DFT results

We ran AM05 on the (001) surface of CoNi2Si6 (Immm, #71) (22.6 Å slab) (remark: doubtful: it includes the strain energy of another functional's geometry) and found that its specific surface energy is 1.5 J/m².
We ran MACE-MPA-0 (machine-learned potential) on the (010) surface of HfNbO4 (Pmmn) (5.4 Å film) and found that its specific surface energy is 1.4 J/m².
When substitutional Pb on the Cu site in CuAgGa2Se4 (I-4, #82) (1 in every 4 substituted) is calculated with r²SCAN, the calculated largest eigenvalue gap in the neighborhood of the Fermi level is 0.451 eV and the calculated energy separation between the highest filled and lowest empty states is 0.000 eV.
We ran LDA on TaNbO5 (Amm2, #38) and found that its volume is 14 A^3/atom.
When the (110) surface of TiAl (titanium monoaluminide) (Pmmm, #47) (7.1 Å slab) is calculated with AM05, the DOS near EF (about ±0.2 eV) is 1.089 states/eV per atom.
When Cd3WN4 (Pmn21, #31) is calculated with GLLB-SC, the average electron effective mass is 0.68 m_0.
When substitutional W on the Mo site in 2H-moly disulfide (P63/mmc, #194) (1 in every 8 substituted) is calculated with PBE+D3(BJ), the calculated largest eigenvalue gap in the neighborhood of the Fermi level is 0.760 eV and the calculated energy separation between the highest filled and lowest empty states is 0.760 eV.
We ran PET-OMat-S (machine-learned potential) on RuIr2NiSi8 (Cmmm) and found that its E_f is -0.4 eV per atom.
In experiments on CdGeP2 (I-42d), the volume is 22.15 Å³/atom (diffraction). We ran GGA-PBEsol on CdGeP2 (cadmium germanium diphosphide) (R3m, #160) and found that its volume is 23 A^3/atom.
We ran MACE-MPA-0 (machine-learned potential) on PdNiGeSi (Pmn21, #31) and found that its Voigt–Reuss–Hill shear modulus is 53.80 GPa and its Young's modulus (Voigt–Reuss–Hill average) is 142.8 GPa.
We ran GGA-PBEsol on a neutral Al antisite on the Ga site (site 2 of 4) in Ga2AlAs3 (P3m1, #156) (36-site supercell, all Δμ = 0 relative to the elemental phases) (remark: doubtful: it includes the strain energy of another functional's geometry) and found that its defect formation energy is -0.3 eV.
We ran WC on a sheet of Cr2ICl5 (remark: doubtful) and found that its electron affinity is 5.1 eV.
When the (11-20) surface of GaAl3Sb4 (R3m, #160) (8.7 Å slab) is calculated with BLYP+D3, the electron affinity is 3.5 eV.
When the (101) surface of HfZr4O10 (I4/m) (8.5 Å film) is calculated with LDA, the valence band maximum below the vacuum level is 6.7 eV.
In experiments on AlN (P63mc), the formation enthalpy is -318 kJ/mol (hexagonal, 298 K). When wurtzite AlN (P63mc) is calculated with LDA (remark: doubtful: it includes the strain energy of another functional's geometry), the E_f is -1.7 eV per atom.
We ran HSE06@PBE on the (010) surface of In3Al2P4Sb (Cm) (4.1 Å film) and found that its calculated Eg^dir is 2.289 eV.